Simulation summary

crystal  space group  system  functional  remark  result  experimental value
Lu4ScAl5  P4/mmm, no. 123  -  DFT (PBEsol)  -  V/N 20.5 Å3/atom  -
TaMoFe4  P-3m1, no. 164  -1.2% biaxial strain in the (0001) plane  DFT (PBEsol)  doubtful  lattice parameter a 4.600 Å; c 7.766 Å; theoretical density 11.67 g/cm³; mean distance to the closest neighbouring atom 2.419 Å; minimum first-shell distance around Mo 2.701 Å; longest Mo–X distance (X = first-shell neighbor) 2.833 Å  -
Ti8NiHg3  P4/mmm, no. 123  -  PET-OMat-S (machine-learned potential)  without LO-TO splitting  ω_max(Γ) 288 cm-1  -
Co5Ga  Cmmm  spins ferromagnetic  DFT (PBEsol)  -  lattice parameter a 3.518 Å; b-axis length 10.50 Å; c 3.496 Å; theoretical density 9.372 g/cm³; mean distance to the closest neighbouring atom 2.422 Å  -
InB3NP3  Pm, no. 6  at 12 GPa  DFT (PBEsol)  -  V/N 11.4 Å3/atom  -
BaPbZr2O6  Amm2, no. 38  -  SevenNet-l3i5 (machine-learned potential)  without LO-TO splitting  ω_max(Γ) 733 cm-1  -
CaSnO3  R-3  -1.5% biaxial strain in the (0001) plane  GLLB-SC  -  calculated band gap 6.18 eV  unstrained CaSnO3 (R-3): band gap 4.4 eV (powder, optical absorption)
Lu3Sc3P2As3Sb  Cm, no. 8  -  DFT (PBEsol)  -  avg. NN distance at the Lu site (6 neighbors) 2.783 Å  -
C10H14N4NiO10  P-1, no. 2  -  vdW-DF-cx  -  magnetic moment per atom 0.05 Bohr magnetons per atom  -
MgLa2GeO6  R-3  -  DD-PBE0  -  calculated min. direct gap 6.637 eV  -
Cd3Be2STe4  Cm, no. 8  +4.5% shear strain between [010] and [100]  DFT (LDA)  -  m_e* 0.12 m_e  -
TiSn2S6  P-31m, no. 162  -  r²SCAN+rVV10  -  theoretical density 3.982 g/cm³; mean distance to the closest neighbouring atom 2.491 Å; lattice parameter a 6.247 Å; c 5.895 Å; avg. NN distance at the Ti site (6 neighbors) 2.471 Å  -
zinc selenide  P6_3mc, no. 186  -  hybrid DFT (HSE06)  -  calculated min. direct gap 2.520 eV  ZnSe (zincblende, F-43m): band gap 2.7 eV (298 K)
Ba2Ca2Zn2AsPBi2  Cm  at 3 GPa  hybrid DFT (HSE06)  -  calculated min. direct gap 0.888 eV  -
Li2TlGaSe4  Ama2  -  DFT (r2SCAN)  doubtful: it includes the strain energy of another functional's geometry  configurational energy (I-4 ordering taken as zero) 33.25 meV per atom  -
Sc3BiS2  Immm, no. 71  -  PET-OMAD-S (machine-learned potential)  -  V/N 20.1 Å3/atom  -
IrCo3Ni  Imm2, no. 44  -2% biaxial strain in the (010) plane  SOGGA  -  magnetic moment per atom 0.00 Bohr magnetons per atom  -
Co5Cu2  Immm  -  PET-OMat-S (machine-learned potential)  -  ΔE_f 0.10 eV/atom  -
Ta2AgCo3Ni2  Cmmm, no. 65  -  HSE12s  -  V/N 12.5 Å3/atom  -
TiWO5  Pmc2_1, no. 26  -  DFT (r2SCAN)  doubtful: it includes the strain energy of another functional's geometry  ΔE_f -2.54 eV/atom  -
Ba3Mn2S6  I4/mmm, no. 139  spins ferromagnetic  DFT (PBEsol)  -  V/N 24.1 Å3/atom  -
Cr2FeGaN  P4/mmm, no. 123  -1.2% biaxial strain in the (001) plane  DFT (LDA)  -  energy difference ΔE with respect to the unstrained lattice 5.750 meV per atom; mean biaxial stress (tension positive) -7.633 GPa  -
epsilon-indium sulfide  -  +5.4% shear strain between [11-20] and [1-100]  DFT (PBEsol)  -  directional harmonic mean hole mass ⟨1/m_h*⟩⁻¹ 0.621 m_e; energy difference ΔE with respect to the unstrained lattice 5.293 meV per atom; τ_shear 1.427 GPa  -
Ba2PtNiO6  Fm-3m, no. 225  -  DFT (r2SCAN)  -  DOS within ~0.2 eV of E_F 0.429 states/eV per atom; DOS spin polarization near E_F -99.09 %; highest spin moment of any atom 1.730 μ_B  -